DFT results

formula & space group & functional & remark & result & observed \\
\hline
barium oxychloride & P6₃mc & r2SCAN+rVV10 & - & computed smallest direct gap 5.17 eV & - \\
KGeSiH & P6₃mc & DFT-HSE06 & - & computed smallest direct gap 2.33 eV & - \\
AlGeSbTe & P3m1 & DFT-HSE06 & - & computed smallest direct gap 1.38 eV & - \\
Ga2TeSe2 & I41md & DFT-HSE06 & - & computed smallest direct gap 2.66 eV & - \\
CdGa₂Ge₂Te₂Cl₂ & P3̄m1 & r2SCAN+D4 & - & computed smallest direct gap 1.04 eV & - \\
CsAgSe & P63/mmc & HSE06+D3 & - & computed smallest direct gap 1.35 eV; density 5.80 g/cm^3 & - \\
lithium zinc indium oxide LiZn₂InO₄ & Pc & DFT-HSE06 & - & computed smallest direct gap 2.82 eV & - \\
lithium platinate & C2/m & DFT-HSE06 & - & computed smallest direct gap 3.81 eV & band gap 2.3 eV (UV-visible reflectance) \\
NaAgCl2 & P4/mmm & HSE06+D3 & - & computed smallest direct gap 5.02 eV; density 4.02 g/cm^3; formation energy with respect to competing phases 1 meV/atom & - \\
Na4HgAs2 & R-3m & DFT-HSE06 & - & computed smallest direct gap 1.40 eV & - \\
Rb₃Sb₂Br₉ & P3̄m1 & DFT-HSE06 & - & computed smallest direct gap 2.33 eV & optical gap 2.48 eV \\
potassium copper oxide KCuO & Cmcm & DFT-HSE06 & - & computed smallest direct gap 2.47 eV & - \\
SrMg₅SbAs₃ & P3m1 & DFT-HSE06 & - & computed smallest direct gap 1.44 eV & - \\
monoclinic fergusonite-type holmium niobate & - & DFT-HSE06 & 4f levels left out & computed smallest direct gap 5.38 eV & band gap 4.9 eV (monoclinic fergusonite, powder, 300 K, diffuse reflectance) \\
rubidium niobium arsenide Rb₇NbAs₄ & Pmn2₁ & DFT-HSE06 & - & computed smallest direct gap 1.66 eV & band gap 1.8 eV \\
TiAs2O7 & C2/c & DFT-HSE06 & - & computed smallest direct gap 4.81 eV & - \\
TlOCl & Pmmn & HSE06+D3 & - & computed smallest direct gap 2.35 eV; density 6.99 g/cm^3; formation energy with respect to competing phases 50 meV/atom & - \\
strontium calcium zirconium oxide SrCaZr₂O₆ & P2₁/m & DFT-r2SCAN & - & computed smallest direct gap 4.41 eV & - \\
barium yttrium silver telluride BaYAgTe₃ & Cmcm & HSE06+D3 & - & computed smallest direct gap 1.59 eV; density 6.56 g/cm^3; formation energy with respect to competing phases -44 meV/atom & - \\
rubidium gallium fluoride Rb₂GaF₇ & P4/mmm & DFT-HSE06 & - & computed smallest direct gap 4.80 eV; density 3.44 g/cm^3; formation energy with respect to competing phases 89 meV/atom & - \\
phosphorus oxynitride & Pna2₁ & DFT-HSE06 & - & computed smallest direct gap 6.92 eV; density 2.33 g/cm^3; formation energy with respect to competing phases 10 meV/atom & - \\
Rb₂(N₃)Cl & C2/m & r2SCAN+rVV10 & - & computed smallest direct gap 4.89 eV & - \\
Na₃O(NO₂) & Amm2 & DFT-r2SCAN & - & computed smallest direct gap 1.14 eV & - \\
magnesium gallium fluoride MgGaF₃ & R3m & DFT-r2SCAN & - & computed smallest direct gap 4.21 eV & - \\